Computed values

Eu₂SiS₄ (P2₁); r²SCAN+rVV10; heat of formation: -1.80 eV/atom
K₃U₄O₁₂ (P4/nmm); r²SCAN+U; mean atomic volume: 16.4 Å^3/atom
In2PS (P2/m); r2SCAN; total magnetic moment per atom: 0.00 μB per atom
Ba₃CaAu₂Bi₂ (P4₂/mcm); r²SCAN+rVV10; total magnetic moment per atom: 0.00 μB per atom
Ba₂YBiO₆ (R-3); PBE; mean atomic volume: 16.3 Å^3/atom [observed: Ba2YBiO6 (Fm-3m): volume 15.73 Å³/atom (diffraction)]
K2CoPdF6 (P-1); r²SCAN+U; mean atomic volume: 14.7 Å^3/atom
PCl₅ (P4/n); r²SCAN+D4; D_calc: 2.19 g/cm^3; formation energy ΔEcp relative to the most competing phases: 6 meV atom⁻¹ [observed: density 2.11 g/cm³ (tetragonal)]
Ho₂NiPt₇ (Pm); r2SCAN (remark: the crystal is unstable); exothermicity of the O₂ uptake reaction: 16.96 eV per molecule